Calculated properties

compound  symmetry  lab value  functional  calculated energy gap [eV]
orthorhombic NbCeC₂  Pnma  -  r²SCAN  0.00
monoclinic SnIr₂Ca₂  C2/c  -  r²SCAN  0.00
trigonal CdMgSeS  P3m1  -  HSE  2.42
monoclinic InBi₃S₆  P2₁/m  -  DD-r2SCANH with spin-orbit coupling  1.42
Li2IrO3  C2/m  -  HSE  1.22
LiInO2  I41/amd  band gap 4.0 eV (tetragonal, powder, UV-vis diffuse reflectance)  GGA-PBEsol  1.93
ScPt5  Cmmm  -  r²SCAN  0.00
trigonal Al₄AsP₃  P3m1  -  HSE  2.37
orthorhombic Ti₃₂Ba₇TeO₇₂  Amm2  -  HSE  2.48
monoclinic Pt₂Ca₅  C2/c  -  r²SCAN  0.00
tetragonal Ga₂Zn₂BaN₄  P4₂/m  -  GGA-PBEsol  0.96
triclinic TaAgF₈  P-1  -  r2SCAN+rVV10  0.79
tetragonal AlGaMgTe₄  I-4  -  HSE  2.25
patronite VS₄  C2/c  band gap 1.0 eV (approximate)  HSE  2.47
cubic RuThTe  F-43m  -  HSE  0.73
hexagonal Al₉Ni₂Ba  P6/mmm  -  r²SCAN  0.00